Crystal  Space group  Case  experimental value  Method  Remark  Result
orthorhombic InGa2Ge  Pmmm, No. 47  -  -  HSE12  -  theoretical electronic band gap 0.00 eV
orthorhombic La2TeSeHF  Imm2, No. 44  -  -  r2SCAN  -  conduction-band effective mass 0.37 mₑ
orthorhombic ordered Mg0.5Zn0.5Te  Pmc2_1, No. 26  -  -  PET-MAD-S 1.6 (machine-learned potential)  -  κ_l,avg (300 K) 11.45 W/m-K; lattice thermal conductivity (κ_xx + κ_yy + κ_zz)/3 at 300 K with one isotope per element 11.89 W/m-K
Ba2ScSbO6  Fm-3m  -  band gap = 4.2 eV (powder, diffuse reflectance)  HSE06  -  theoretical E_g^dir 5.432 eV
Mn2GeSe4  I-42m  -  -  SevenNet-l3i5 (machine-learned potential)  doubtful: it relaxed to a cell whose proportions differ from the given one's by over 8%  G_H 11.43 GPa; VRH-averaged elastic modulus E 30.81 GPa; VRH Poisson's ratio 0.348; longitudinal sound velocity v_l (polycrystalline) 3.372 km s⁻¹; transverse wave speed c_T in a polycrystalline solid 1.628 km s⁻¹; Θ_D (elastic) 180.7 K
tetragonal SrBaTi2N4  P4mm, No. 99  -  -  HLE17  doubtful  conduction-band effective mass 0.37 mₑ
trigonal Sr3NbSn2O9  P-3m1, No. 164  -  -  r2SCAN  -  volume 13.5 Å3/atom
rhombohedral Ag3AuSe2  R-3m, No. 166  -  Ag3AuSe2 (I4132): formation enthalpy = -77.17 kJ/mol (powder, 298.15 K, EMF of solid-state galvanic cells)  LDA  doubtful: it includes the strain energy of another functional's geometry  ΔH_f 0.26 eV/atom
monoclinic As2TlO4F  C2/m, No. 12  -  -  mTASK  -  theoretical E_g^dir 1.947 eV
TaVGe  P4/nmm  -  -  MACE-MPA-0 (machine-learned potential)  doubtful: the cell is unstable against strain in DFT  G_H 81.88 GPa; VRH-averaged elastic modulus E 216.7 GPa; elastic tensor component C11 271.4 GPa; elastic tensor component C12 215.1 GPa; elastic tensor component C13 119.9 GPa; elastic tensor component C33 384.7 GPa
T′-La2CuO4  -  under biaxial strain of -0.75% in the (100) plane  -  HISS  -  lowest optical phonon frequency at Γ (imaginary shown as negative) 131.7 cm^-1
rhombohedral KLaSeTe  R3m, No. 160  -  -  PBEsol  -  lowest optical phonon frequency at Γ (imaginary shown as negative) 88.93 cm^-1; κ_l,avg (300 K) 2.389 W/m-K; lattice thermal conductivity perpendicular to the c axis at 300 K 2.991 W/m-K; κ_ph ∥ c at 300 K 1.187 W/m-K; lattice thermal conductivity (κ_xx + κ_yy + κ_zz)/3 at 300 K with one isotope per element 2.427 W/m-K
hexagonal Hf2SiN  P6_3/mmc, No. 194  -  -  MACE-MPA-0 (machine-learned potential)  -  ΔH_f -1.15 eV/atom
tetragonal Ti2Ru3Al  P4/mmm, No. 123  -  -  SevenNet-l3i5 (machine-learned potential)  -  ΔH_f -0.79 eV/atom
rhombohedral SnPb3S3Se  R3m, No. 160  -  -  LDA  -  G_H 36.60 GPa; VRH-averaged elastic modulus E 91.96 GPa; elastic tensor component C11 109.6 GPa; elastic tensor component C12 31.37 GPa; elastic tensor component C13 47.98 GPa; elastic tensor component C33 91.96 GPa
tetragonal Mg2LaPtGa  I4mm, No. 107  -  -  PBEsol  without LO-TO splitting  maximum zone-center phonon frequency (no LO-TO splitting) 301 cm^-1
orthorhombic ZrVNiSi3  Amm2, No. 38  -  -  r2SCAN  -  N(E) within ~0.2 eV of E_F 0.676 states/eV per atom
hexagonal Co6SiGe2  P-62m, No. 189  -  -  HSE06  doubtful  ΔH_f -0.13 eV/atom
rhombohedral Ga3Al2P2Sb3  R3m, No. 160  applied [11-20]–[1-100] shear of +2.25%  -  PBEsol  -  theoretical electronic band gap 0.00 eV
orthorhombic SiO2  C222_1, No. 20  -  SiO2 (P42/mnm): optical gap = 8.75 eV (single crystal, 290 K, optical absorption threshold)  HSE06  -  theoretical E_g^dir 7.492 eV
rhombohedral Rb3WO3F3  R3, No. 146  -  -  HSE06  -  theoretical E_g^dir 6.164 eV
tetragonal Ta8In  I4/mmm, No. 139  -  -  PET-OMat-S (machine-learned potential)  -  elastic tensor component C44 85.46 GPa; VRH Poisson's ratio 0.349; longitudinal sound velocity v_l (polycrystalline) 3.972 km s⁻¹; transverse wave speed c_T in a polycrystalline solid 1.912 km s⁻¹; Θ_D (elastic) 241.1 K
triclinic Ba2LaRuO6  P-1, No. 2  under biaxial strain of +0.5% in the (100) plane  -  MACE-MPA-0+D3(BJ) (machine-learned potential)  not the ground state; without LO-TO splitting  maximum zone-center phonon frequency (no LO-TO splitting) 716 cm^-1
monoclinic SrPbNb2O8  C2/m, No. 12  -  -  HSE12s  -  Θ_D (elastic) 300.6 K
orthorhombic La2Ir  Pnnm, No. 58  -  -  r2SCAN+SOC  -  volume 33.6 Å3/atom
tetragonal Cu2ZnBr4  P-42m, No. 111  -  -  PBEsol  -  theoretical E_g^dir 1.099 eV
trigonal CaInFeF6  P312, No. 149  -  -  r2SCAN  -  elastic tensor component C33 22.91 GPa; elastic tensor component C44 9.48 GPa; largest local magnetic moment (spin contribution) 4.157 μ_B; VRH Poisson's ratio 0.365; longitudinal sound velocity v_l (polycrystalline) 3.491 km s⁻¹; transverse wave speed c_T in a polycrystalline solid 1.610 km s⁻¹
orthorhombic Fe5Pt  Cmmm, No. 65  -  -  LDA  -  N(E) within ~0.2 eV of E_F 0.955 states/eV per atom; spin polarization P close to the Fermi level -12.54 %; largest local magnetic moment (spin contribution) 2.548 μ_B
orthorhombic BaN6  Fddd, No. 70  -  -  r2SCAN  without LO-TO splitting  maximum zone-center phonon frequency (no LO-TO splitting) 2163 cm^-1
BeGeAs2  I-42d  -  -  PET-OMAD-S (machine-learned potential)  -  volume 19.6 Å3/atom
cubic NaK3TiS4  P-43m, No. 215  -  -  PET-MAD-S 1.6 (machine-learned potential)  -  volume 44.4 Å3/atom
orthorhombic PdNi2AgCu2  Cmmm, No. 65  -  -  MACE-MPA-0 (machine-learned potential)  -  bulk modulus B_0 108 GPa